Calculated properties

InScTe2 (P63/mmc, no. 194) | DFT (LDA) | incompressibility: 41 GPa
In2TeSe (Cm), +1% uniaxial strain along [010] | HSE06+D3 | computed min. direct gap: 1.573 eV | strain energy: 0.444 meV per atom | stress along the uniaxial loading direction (positive for tension): 0.431 GPa
SnCu2MgTe4 (P-42m, no. 111) | DFT (LDA) | mean atomic volume: 28.6 Å³/atom
Sn3HfS3Se5 (P3m1, no. 156), under uniaxial strain of +1.5% in the [11-20] direction | rVV10 | strain energy: 1.609 meV per atom | stress along the uniaxial loading direction (positive for tension): 1.329 GPa
MgP4 (P21/c, no. 14), pressure: 7.5 GPa | DFT-PBEsol (remark: doubtful: the gap is so narrow that the bands may be crossed or inverted) | computed min. direct gap: 0.212 eV
CuMoTi (P4/nmm, no. 129), biaxially strained by +1.5% in the (100) plane, cell otherwise fixed | DFT (r2SCAN) | mean NN distance: 2.648 Å | min. Ti–1NN distance: 2.661 Å | maximum first-shell Ti–neighbour separation r_max: 2.765 Å
GaS (R-3m, no. 166), uniaxial strain ∥ [0001]: -1.5%, transverse dimensions constant | HSE06+D3(BJ) | computed bandgap: 2.30 eV [expt.: GaS (3-layer polytype, R-3m): band gap 2.55 eV (film, room-temperature photoluminescence)]
SnPbIn2Rb2 (P4mm, no. 99) | WC (remark: doubtful) | density of states within about 0.2 eV of the Fermi energy: 0.223 states/eV per atom
ordered HgSe0.75Te0.25 (R-3m, no. 166) | HISS | mean atomic volume: 24.3 Å³/atom
Al9WNbZr (Fmm2, no. 42) | PET-OMAD-S (machine-learned potential) | incompressibility: 120 GPa
Ga2Sr3O6 (I4/mmm, no. 139) | DFT-PBEsol | n_avg (long-wavelength limit, mean over directions): 2.050
Zn2CuAu2Zr (C2/m, no. 12) | DFT (r2SCAN) | density of states within about 0.4 eV of the Fermi energy: 0.499 states/eV per atom
Pd2Ta (Immm, no. 71) | hybrid DFT (HSE06) | mean magnitude of the group velocity on the Fermi surface: 6.070 10⁵ m/s
AgPtSc2 (P4/mmm, no. 123), in the Sc2NiAg lattice | HSE12s | computed bandgap: 0.00 eV
SnPt2Ca2 (Immm, no. 71) | PET-MAD-S 1.6 (machine-learned potential) | formation energy from the elements: -0.99 eV per atom
Au3Li3HF5 (Cm, no. 8) | DFT-PBEsol (remark: doubtful) | average ε∞: 8.717 | n_avg (long-wavelength limit, mean over directions): 2.952